Calculated properties

Q: What does DFT-PBE give for the (110) face of double perovskite cesium sodium indium chloride (film thickness 14.8 Å)?
A: The electron affinity χ is 3.93 eV.

Q: What does vdW-DF-C09 give for the (110) face of aluminum arsenide (film thickness 12.2 Å)?
A: The electron affinity χ is 4.24 eV.
As measured, AlAs (zincblende, F-43m) has an electron affinity of 3.5 eV (298 K).

Q: What does DFT (LDA) give for a free-standing 2D crystal of Si2CO2 in I-4m2, tetragonal (1L)?
A: The electron affinity χ is 4.87 eV.

Q: What does MS2 give for the (110) surface of tetragonal SiS2 in I-42d (13.3 Å film)?
A: The electron affinity χ is 4.20 eV.

Task: estimate the DFT (LDA) result for the (100) surface of Cd2SSe in Pmn21 (8.3 Å film).
Answer: electron affinity χ 4.49 eV

Q: What does DFT-PBEsol give for the (010) surface of HfZrO4 in P21/m (5.4 Å film)?
A: The electron affinity χ is 2.74 eV.

Q: What does DFT-PBEsol give for the (100) face of KAuS in Cmcm, orthorhombic (film thickness 9.4 Å)?
A: The electron affinity χ is 2.38 eV.

Task: estimate the DFT-HSE06 result for the (11-20) surface of wurtzite AlN in P63mc (9.3 Å film).
Answer: electron affinity χ 2.46 eV
In experiments on AlN (P63mc), the electron affinity is 1.9 eV.

Task: estimate the PBE0@PBE result for a sheet of 1T-HfS2 in P-3m1 (4 layers).
Answer: electron affinity χ 4.48 eV

Task: estimate the DFT (LDA) result for a sheet of Mo4TeS3Se4 (remark: doubtful).
Answer: electron affinity χ 4.05 eV

Q: What does HSE03 give for a free-standing 2D crystal of 2H-molybdenum ditelluride in P63/mmc, hexagonal (1L)?
A: The electron affinity χ is 3.74 eV.
In the lab, MoTe2 (P63/mmc) shows an electron affinity of 4.14 eV (film, 5.6 nm, UPS valence edge combined with the Tauc gap).

Q: What does HSE06@PBE give for the (0001) face of α-quartz silicon dioxide in P3221, trigonal (film thickness 9.2 Å)?
A: The electron affinity χ is 4.27 eV.
Experiment gives SiO2 (amorphous) an electron affinity of 0.9 eV (300 K, approximate).

Task: estimate the DFT (LDA) result for a free-standing 2D crystal of BiInSe3 in C2/m, monoclinic (2-layer slab).
Answer: electron affinity χ 5.35 eV

Task: estimate the SCAN result for the (11-20) face of Sn2GeSeTe2 in P3m1, trigonal (film thickness 4.3 Å).
Answer: electron affinity χ 3.84 eV

Task: estimate the DFT-r2SCAN result for a (110) film of GaAs (about 10 Å thick, with Sb for the outermost As).
Answer: electron affinity χ 4.08 eV

Task: estimate the PBE+D3 result for a sheet of BiSbSeTe2 in C2/m (1 layer).
Answer: electron affinity χ 4.36 eV

Task: estimate the DFT-PBEsol result for the (010) surface of SnS in Pnma (8.0 Å film).
Answer: electron affinity χ 4.07 eV
When SnS (Pnma) is measured, the electron affinity is 3.65 eV (single crystal, 300 K, XPS and IPES).

Q: What does PBEsol+D3(BJ) give for a free-standing 2D crystal of 2H ε-gallium(II) selenide (1L)?
A: The electron affinity χ is 3.91 eV.
As measured, GaSe (phase not stated) has an electron affinity of 3.35 eV.

Task: estimate the PBE+D3 result for the (10-10) face of WZ indium(III) phosphide (film thickness 7.2 Å).
Answer: electron affinity χ 4.03 eV
Measurements on InP (cubic, F-43m) find an electron affinity of 4.38 eV.

Q: What does DFT-HSE06 give for a free-standing 2D crystal of TlInI2 (remark: doubtful)?
A: The electron affinity χ is 2.42 eV.

Q: What does DFT-HSE06 give for a sheet of PbSnO2 in Pmm2 (2 layers) (remark: doubtful)?
A: The electron affinity χ is 2.97 eV.

Task: estimate the DFT (LDA) result for the (100) surface of CdZn4S5 in I-4m2 (3.9 Å film).
Answer: electron affinity χ 3.56 eV

Q: What does DFT-PBE give for the (11-20) face of In2PAs in R3m, rhombohedral (film thickness 8.6 Å)?
A: The electron affinity χ is 4.08 eV.

Task: estimate the DFT-HSE06 result for the (010) surface of Mg2CdZnO4 in Cm (8.4 Å film).
Answer: electron affinity χ 3.61 eV